AgAsSe2 (space group R-3m) | r2SCAN-L | volume: 21.8 Å³ per atom [measured: volume = 22.54 Å³/atom (diffraction)]
In2Li2GeS6 (space group Cc) | vdW-DF2 | energy of formation: -0.85 eV per atom
clinopyroxene CrLiGe2O6 (space group P21/c) | revPBE | bulk modulus: 89 GPa
Mo (space group Im-3m) | PBE+D3 | net moment: 0.00 μB per atom
dimercury difluoride (space group I4/mmm) | B3LYP | calculated band gap: 3.39 eV
BaNd2CuO5 (space group P4/mbm) | B3LYP | static permittivity: 25.0 [measured: static permittivity = 22.1 (ceramic, microwave frequency)]
double perovskite Cs2NaFeCl6 (space group Fm-3m) | revTPSS | volume: 28.3 Å³ per atom [measured: volume = 27.64 Å³/atom (300 K, diffraction)]
α-disodium molybdate | BLYP | calculated least direct gap: 4.26 eV [measured: optical gap = 4.57 eV (absorption edge from [F(R)hv]^2 plot, UV-Vis diffuse reflectance)]